DFT results

formula, space group, case, functional, remark, result, expt.
Ba₄Sn₂Bi₅, "P2/m, no. 10", -, HSE06, -, calculated energy band gap 0.00 eV, -
Sn₂BiSbSe₅, "Cm, no. 8", "(010) slab, film 8.8 angstroms in thickness", r2SCAN, -, ionisation energy 4.71 eV, -
Ni₂AuSe₃, "P3̄m1, no. 164", -, PBEsol, -, electronic DOS in a window of about ±0.4 eV centered on the Fermi energy 0.401 states/eV per atom, -
Na3N, Pm-3m, -, r2SCAN, -, V/N 26.2 Å³ per atom, "volume 26.37 Å³/atom (293 K, diffraction)"
TaNbW₆, "Imm2, no. 44", "(010) slab, film 4.5 angstroms in thickness", r2SCAN, -, electronic DOS in a window of about ±0.2 eV centered on the Fermi energy 1.073 states/eV per atom, -
HfSiC₂, "P6₃mc, no. 186", "Sb substituting for Si (SbSi) (site 2 of 2), substituted fraction x = 1/12", PBEsol, doubtful, total spin moment per cell 0.123 μ_B; maximum local spin moment 0.010 μ_B, -
Nb2Sn3S10, C2/m, -, rev-vdW-DF2, -, E_form -0.74 eV/atom, -
LaScAl₂, "P4/mmm, no. 123", -, SCAN, -, E_form -0.42 eV/atom, -
YbPd4Pt, Cmmm, -, PBEsol, doubtful: two programs disagree under PBEsol, electronic DOS in a window of about ±0.4 eV centered on the Fermi energy 0.773 states/eV per atom, -
zinc aluminum telluride (ZnAl₂Te₄), "P4̄2m, no. 111", "Cd substituting for Zn (CdZn), substituted fraction x = 1/4", HISS, -, calculated maximum gap around the Fermi energy 2.587 eV; calculated E_LUMO − E_HOMO 2.587 eV, -
Ba₄Sn₃TeS₁₂, "Pm, no. 6", -, HSE06, doubtful: the result may have an error that comes from the set-up or the analysis, 589 nm reflectivity 27.53 %; refractive index n (λ = 589 nm) 3.208; optical constant k at λ = 589 nm 0.023, -
LaPtGe₃, "I4mm, no. 107", "(100) slab, film 6.7 angstroms in thickness", r²SCAN+SOC, -, electronic DOS in a window of about ±0.2 eV centered on the Fermi energy 0.472 states/eV per atom, -